{"compound": "zinc uranium oxide ZnUO4", "space_group": "R-3m", "system": "temperature: 600, doping: 20", "method": "a constant relaxation time in r²SCAN with spin-orbit coupling", "Seebeck coefficient at 600 K and an electron concentration of 10²⁰ cm⁻³ in the constant relaxation time approximation [μV K⁻¹]": -488, "p-type Seebeck coefficient S (CRTA, p = 10²⁰ cm⁻³, T = 600 K) [μV K⁻¹]": 492}
{"compound": "strontium magnesium silicide SrMg6Si4", "space_group": "R-3c", "method": "r2SCAN meta-GGA", "ρ [g/cm3]": 2.43, "energy relative to the most stable decomposition products [meV atom⁻¹]": 242, "cohesion energy [eV atom⁻¹]": 2.84, "DOS at EF [per eV per atom]": 0.36}
{"compound": "lanthanum gold oxide LaAuO3", "space_group": "Pnma", "system": "temperature: 300", "method": "r2SCAN meta-GGA", "4-phonon to total scattering rate ratio for heat-carrying modes (phonon BTE, r2SCAN, 300 K) [%]": 8, "phonon MFP at 50% of cumulative κL at 300 K from the Boltzmann transport equation with r2SCAN [nm]": 12.0}
{"compound": "HgBi2Po2Te2", "space_group": "R-3m", "method": "optB88-vdW", "enthalpy of formation [eV atom⁻¹]": -0.1}
{"compound": "intermetallic LuZrTcBe", "space_group": "P4mm", "method": "anisotropic Eliashberg theory in PBEsol", "Tc obtained by solving the anisotropic Eliashberg equations [K]": 1.4}
{"compound": "intermetallic Zr5Sn4", "space_group": "P6_3/mcm", "method": "a learned potential, Reuss's bound at 300 K, on a structure that the potential relaxed and DFT didn't", "Reuss bulk modulus at 300 K from a machine-learning interatomic potential [GPa]": 110.9}
{"compound": "intermetallic Sc6OsBi2", "space_group": "P-62m", "method": "r2SCAN meta-GGA", "ρ [g/cm3]": 6.95, "energy relative to the most stable decomposition products [meV atom⁻¹]": -23, "cohesion energy [eV atom⁻¹]": 4.70, "DOS at EF [per eV per atom]": 0.81}
{"compound": "CoRh2Zn", "space_group": "Fm-3m", "method": "r2SCAN meta-GGA", "volume [Å3/atom]": 13}
{"compound": "layered LiTiO2", "space_group": "R-3m", "method": "r2SCAN meta-GGA", "remark": "the magnetic order is undecided", "net magnetization [μB per atom]": 0.0}
{"compound": "ZnBe2I4Br2", "space_group": "I-42d", "method": "r²SCAN+rVV10", "ρ [g/cm3]": 4.47, "energy relative to the most stable decomposition products [meV atom⁻¹]": 21, "cohesion energy [eV atom⁻¹]": 2.82}
{"compound": "NaSbBr3F", "space_group": "P-1", "method": "HSE06, on the structure from r²SCAN, of the electrons alone, at long wavelengths", "HSE06-calculated refractive-index anisotropy Δn": 0.402, "n (HSE06)": 1.902}
{"compound": "Mg2ZnBN3", "space_group": "Pmmm", "method": "r²SCAN+rVV10", "ρ [g/cm3]": 3.16, "cohesion energy [eV atom⁻¹]": 4.39}
{"compound": "potassium gold tin sulfide KAuSnS4", "space_group": "P-1", "method": "r²SCAN+rVV10", "calculated Eg [eV]": 1.5}
{"compound": "Zr3NbBe3Si3", "space_group": "Amm2", "method": "r2SCAN meta-GGA", "enthalpy of formation [eV atom⁻¹]": -0.7}
{"compound": "scandium carbide Sc4C3", "space_group": "I-43d", "system": "temperature: 600, bands: hse06, carriers: electrons, doping: 19", "method": "phonons at Γ and the response to a field (r²SCAN)", "static dielectric constant εs (AMSET input)": 52.0, "effective polar phonon energy [meV]": 56}
{"compound": "MgPb2As2", "space_group": "P-3m1", "method": "HSE06 hybrid DFT", "calculated Eg [eV]": 0.0}
{"compound": "KBa2SnS4Cl", "space_group": "I4/mcm", "method": "r²SCAN+rVV10", "maximum zone-center phonon frequency without the nonanalytic correction [cm-1]": 390, "frequency of the most intense Raman mode in the 120–400 cm⁻¹ range [cm-1]": 383, "differential Raman cross-section per unit volume of the most intense peak between 120 and 400 cm⁻¹ [10⁻⁹ per cm and steradian]": 669.3, "Raman efficiency summed over all non-longitudinal modes between 120 and 400 cm⁻¹ [10⁻⁹ per cm and steradian]": 1150.9, "fraction of the full spectrum's integrated Raman intensity due to the strongest line from 120 to 400 cm⁻¹ [%]": 45}
{"compound": "Hg2SO4", "space_group": "P1", "method": "r²SCAN+rVV10", "volume [Å3/atom]": 16, "measured": "Hg2SO4 (P2/c): volume = 16.59 Å³/atom (295 K, diffraction)"}
{"compound": "copper phosphide Cu8P", "space_group": "I4/mmm", "method": "a learned potential, quasi-harmonic to first order, on a structure that the potential relaxed and DFT didn't", "αL (directional avg., 300 K, ML potential) [×10⁻⁶ K⁻¹]": 18.6, "MLIP-predicted mode-averaged Gruneisen parameter at T = 300 K": 2.38, "thermal pressure coefficient at 300 K from a machine-learning potential [MPa/K]": 7.95, "MLIP-predicted coefficient of thermal expansion αa at 300 K [×10⁻⁶ K⁻¹]": 16.3, "linear thermal expansion coefficient along the b axis at 300 K from a machine-learned potential [×10⁻⁶ K⁻¹]": 16.3, "MLIP-predicted c-axis CTE at 300 K [×10⁻⁶ K⁻¹]": 23.1}
{"compound": "magnesium palladium arsenide MgPd2As", "space_group": "Fm-3m", "method": "r2SCAN meta-GGA", "ρ [g/cm3]": 8.31, "energy relative to the most stable decomposition products [meV atom⁻¹]": 104, "cohesion energy [eV atom⁻¹]": 3.68, "DOS at EF [per eV per atom]": 0.40}
{"compound": "yttrium nickel phosphide YNiP", "space_group": "P-6m2", "method": "r²SCAN, for the best-conducting or the mean polarisation", "energy of the first plasmon for the polarisation of highest conductivity or averaged over polarisations [eV]": 16.99}
{"compound": "PrW4C4", "space_group": "I4/m", "method": "PBEsol, at 300 K with vibrations", "V(300 K) from PBEsol including phonons [Å3/atom]": 12.85}
{"compound": "CaIn2N2", "space_group": "P63/mmc", "method": "r2SCAN meta-GGA", "ρ [g/cm3]": 6.07, "energy relative to the most stable decomposition products [meV atom⁻¹]": -121}
{"compound": "ZrBeSi", "space_group": "I41md", "method": "PBEsol, quasi-harmonic to first order", "mean linear thermal expansivity at 300 K calculated with the PBEsol functional [×10⁻⁶ K⁻¹]": 7.1, "linear thermal expansivity α averaged from 300 K to 1000 K using the PBEsol functional [×10⁻⁶ K⁻¹]": 8.4, "mode-averaged Grüneisen parameter at 300 K calculated with the PBEsol functional": 1.36}